Computed values

DFT (LDA) gives VAl (Cm) (remark: doubtful: it includes the strain energy of another functional's geometry) an E_f of -0.18 eV atom⁻¹.
DFT (r2SCAN) predicts that half-Heusler titanium cobalt antimonide (+0.8% biaxial strain in the (001) plane) has a theoretical min. direct gap of 1.866 eV.
hybrid DFT (HSE06) predicts that CPbV2 (P63/mmc, #194) has a lowest q = 0 optical phonon frequency ν_opt (minus sign if imaginary) of 46.46 1/cm.
DFT (PBEsol) predicts that Al5As3N2 (Imm2, #44) (on the lattice of Ga5N2As3) has a density of states within about 0.2 eV of the Fermi energy of 0.056 states/eV per atom.
hybrid DFT (HSE06) gives Au2S4SiZn (Pmn21, #31) a theoretical band-gap energy of 2.47 eV.
hybrid DFT (HSE06) predicts that ClNaO2 (C2/c, #15) (+1% uniaxial strain along [001]) has a theoretical min. direct gap of 4.294 eV.
DFT (r2SCAN) predicts that intermetallic Mg3Cu2In (P4/mmm, #123) (+1.5% biaxial strain in the (001) plane, other dimensions held) (remark: doubtful: the k-mesh, or the interpolation on it, may be too coarse; without LO-TO splitting) has a top zone-centre optical mode of 258 1/cm.
hybrid DFT (HSE06) gives SiO2 (silica) (P6322, #182) (+2.4% uniaxial strain along [0001], other dimensions held) a theoretical min. direct gap of 7.265 eV, a strain-induced change in total energy of 7.031 meV per atom and a longitudinal stress in uniaxial tension (+) or compression (−) of 5.888 GPa. In the lab, unstrained SiO2 (P42/mnm) shows an optical gap of 8.75 eV (single crystal, 290 K, optical absorption threshold).
DFT (PBEsol) gives gallium tin bismuth selenide (Ga4SnBi2Se) (I-42m, #121) (on the lattice of Ga4SnSb2Se) (remark: without LO-TO splitting) a top zone-centre optical mode of 223 1/cm.
PET-OMAD-S (machine-learned potential) gives strontium copper sulfide (SrCu2S2) (P-3m1, #164) an E_f of -0.98 eV atom⁻¹.
r²SCAN+D4 gives Cd2Hg4S3Se3 (P1, #1) an average volume per atom of 27.2 Å³ per atom.
DFT (PBEsol) gives intermetallic NiCu2Zn3 (P4/mmm, #123) a lowest q = 0 optical phonon frequency ν_opt (minus sign if imaginary) of 95.59 1/cm, a basal-plane ρe-ph at 300 K of 5.681 uOhm cm, a phonon contribution to the c-axis resistivity at 300 K of 4.186 uOhm cm, a λe-ph of 0.217 and an electron mean free path at 300 K of 18.13 nm.